CuSnZn2O4 (space group C2/m) | SevenNet-l3i5 (machine-learned potential) | lowest zone-centre optic mode frequency (negative when imaginary): 75.37 cm-1
tetragonal BFO, at 1 GPa | rev-vdW-DF2 | volume per atom: 13.0 Å³ per atom [experiment: BiFeO3 (R3c) at ambient pressure: volume 12.40 Å³/atom (10 K, diffraction)]
rhombohedral NaCr11O17 (space group R3m, rhombohedral) | PBE+U | total magnetic moment per atom: 1.14 μ_B/atom
monoclinic Mg5ZnO6 (space group C2/m, monoclinic) | revPBE+D3(BJ) | electron effective mass: 0.33 m_e
cubic Li2AuGe (space group F-43m, cubic) | r²SCAN+D3(BJ) | density of states within about 0.2 eV of the Fermi energy: 0.246 states/eV per atom | mean Fermi speed: 10.13 10⁵ m/s
tetragonal lead zirconate titanate 50/50 (space group P4mm, tetragonal) | GW (G0W0 from PBEsol) | computed E_gap: 2.96 eV
tetragonal AgCo2BiO4 (space group P4/nmm, tetragonal) | r2SCAN | total magnetic moment per atom: 0.00 μ_B/atom
orthorhombic Be3CuO4 (space group Amm2, orthorhombic) | PBEsol | density of states within about 0.2 eV of the Fermi energy: 0.319 states/eV per atom | spin polarisation of the electronic states near the Fermi level: -70.69 % | highest spin magnetic moment among all atomic sites: 0.570 μB
tetragonal ordered Sn0.2Si0.8C (space group I-4, tetragonal) | PBEsol | lattice constant a: 7.089 Å | c lattice constant: 4.499 Å | crystallographic density D_x: 4.276 g/cm³ | mean NN distance: 1.916 Å
ordered InSe0.75S0.25, freestanding sheet, under an in-plane biaxial strain of +2.4% | PW91 (remark: doubtful) | ionization potential (IP): 5.92 eV
trigonal Ta3W3C2N (space group P3, trigonal) | SevenNet-l3i5 (machine-learned potential) | E_form: -0.34 eV per atom
tetragonal CsY2CAs (space group P4mm, tetragonal), ε_biax = +1% in the (001) plane | PET-MAD-S 1.6 (machine-learned potential) | volume per atom: 35.3 Å³ per atom
hexagonal Fe2SbTe (space group P-6m2, hexagonal) | PET-OMat-S (machine-learned potential) | bulk modulus B: 39 GPa
orthorhombic MgSnO2 (space group Imma, orthorhombic) | PBE+D3(BJ) | lattice constant a: 5.531 Å | cell length b: 5.578 Å | c lattice constant: 8.482 Å | crystallographic density D_x: 4.442 g/cm³ | mean NN distance: 2.057 Å | smallest first-neighbour distance of magnesium: 2.002 Å
hexagonal ordered W0.5Mo0.5S2 (space group P-6m2, hexagonal) | optB88-vdW | volume per atom: 18.4 Å³ per atom
trigonal Ga6SbAs5 (space group P3m1, trigonal), ε_biax = +1.5% in the (11-20) plane | PBEsol | strain energy E_s: 4.236 meV per atom | mean biaxial stress (tension positive): 1.962 GPa